First-principles data

We ran DFT-HSE06 on MgGeSe₃ [Pnma] and found that its computed min. direct gap is 0.343 eV.

When As₄Se₂S₃ [C2/c] (-2.4% strain applied along the [100] axis) is calculated with r2SCAN+D3(BJ), the photon energy at which the absorption coefficient reaches 10 μm⁻¹ is 1.777 eV, the spectral reflectance at 589 nm is 36.04 %, the 589 nm refractive index is 3.769, the 193 nm refractive index is 1.972 and the 193 nm extinction coefficient is 1.787.

In experiments on Nb3B4 (Immm), the volume is 10.97 Å³/atom (diffraction). When Nb₃B₄ [Immm] is calculated with r2SCAN-L, the V/N is 10.5 A^3/atom.

When Ba₂AuCuP₂ [P-6m2] (at p = 6 GPa) is calculated with HSEsol, the computed band gap E_g is 0.00 eV.